Compound; Symmetry; System; Functional; Calculated E_g [eV]; experiment
gold trichloride; P21/c; -; PBE0@PBE; 3.2; -
Al10N8AsP; C222; -; DFT-PBEsol; 0.0; -
HgSnTe4Zn2; C2/m; -; DFT (LDA); 0.0; -
Fe2Ge2Yb; I4/mmm; spins alternating (001) planes; hybrid DFT (HSE06); 0.0; Fe2Ge2Yb (I4/mmm): band gap 0 eV (a metal, no gap)